First-principles data

LDA run on monosilane (SiH₄) (#217) finished: Poisson's ratio (Hill average) = 0.313
GGA-PBEsol run on NaSrGeNbO₆ (#216) finished: Poisson's ratio (Hill average) = 0.250, longitudinal speed of sound in a polycrystal = 7.984 km/s, transverse speed of sound in a polycrystal = 4.612 km/s, elastic Debye temperature = 675.4 K
r²SCAN run on Co2VSi2 (I4/mmm) finished: Poisson's ratio (Hill average) = 0.314, longitudinal speed of sound in a polycrystal = 7.209 km/s, transverse speed of sound in a polycrystal = 3.757 km/s, elastic Debye temperature = 544.9 K
GGA-PBEsol run on LuIn2BiTe4 (P2/m) finished: Poisson's ratio (Hill average) = 0.261, longitudinal speed of sound in a polycrystal = 2.928 km/s, transverse speed of sound in a polycrystal = 1.665 km/s, elastic Debye temperature = 173.8 K
GGA-PBEsol run on NaCl-type gallium(III) nitride finished: Poisson's ratio (Hill average) = 0.226, longitudinal speed of sound in a polycrystal = 7.705 km/s, transverse speed of sound in a polycrystal = 4.582 km/s, elastic Debye temperature = 716.0 K; vs lab value: GaN (P63mc): Poisson's ratio 0.18 (single crystal, 298 K), longitudinal speed of sound 7.8 km/s (from the single-crystal elastic constants), transverse speed of sound 4.44 km/s (from the single-crystal elastic constants); GaN (wurtzite, P63mc): Debye temperature 600 K
HSE run on MoCr₄In (#216), on the lattice of MoCr4Al finished: Poisson's ratio (Hill average) = 0.324, longitudinal speed of sound in a polycrystal = 7.121 km/s, transverse speed of sound in a polycrystal = 3.631 km/s, elastic Debye temperature = 523.0 K
r²SCAN run on Li₃BiO₄ (#217) finished: Poisson's ratio (Hill average) = 0.268, longitudinal speed of sound in a polycrystal = 5.114 km/s, transverse speed of sound in a polycrystal = 2.881 km/s, elastic Debye temperature = 439.8 K
r²SCAN run on NbRu2Fe (P4/mmm) finished: Poisson's ratio (Hill average) = 0.309, longitudinal speed of sound in a polycrystal = 6.075 km/s, transverse speed of sound in a polycrystal = 3.193 km/s, elastic Debye temperature = 435.0 K